formula, space group, system, expt., method, remark, volume per atom [Å3/atom]
SnWS4, Pmma, [010] axis strained uniaxially by +0.5%, -, PBE+D3(BJ), -, 20
Ni2PdPt3Fe2, Pmm2, -, -, DFT (PBEsol), -, 13
Fe2Co3Au3, Pmmm, at 16 GPa, -, EAM (force field), -, 12
zinc blende ZnS, F-43m, -, volume = 19.84 Å³/atom (diffraction), DFT-LDA, -, 19
Bi4N3F3, C2/m, -, -, DFT (PBEsol), -, 17
Sn2LaKO6, Amm2, "(010) biaxial strain, ε = -2%", -, PET-OMat-S (machine-learned potential), -, 14
NbRuSr2O6, P4/mmm, [001] axis strained uniaxially by -1%, -, DFT (PBEsol), -, 12
MnHfSr2O6, P4/mmm, "(001) biaxial strain, ε = -2.4%", -, DFT (PBEsol), not the ground state, 12
spinel tin nitride, Fd-3m, -, -, DFT (r2SCAN), -, 13
InGa2Al2Sb5, Imm2, +2% biaxial strain in the (100) plane, -, MACE-MPA-0 (machine-learned potential), -, 32
AlCu, R-3m, -, AlCu (C2/m): volume = 14.03 Å³/atom (diffraction), EAM (force field), -, 13
Be5Sc, P6/mmm, -0.5% biaxial strain in the (0001) plane, -, DFT (r2SCAN), -, 10
trigonal tellurium, -, [1-100] axis strained uniaxially by +1%, unstrained Te (P3121): volume = 33.94 Å³/atom (diffraction), PBEsol+D3(BJ), -, 31
TiZrHf2O8, Pm, "(001) biaxial strain, ε = +3%", -, MACE-MPA-0 (machine-learned potential), -, 12
SnGe, P6_3mc, -, -, DFT (PBEsol), -, 28
MoWS4, Pmma, pressurized to 4 GPa, -, r2SCAN+rVV10, -, 17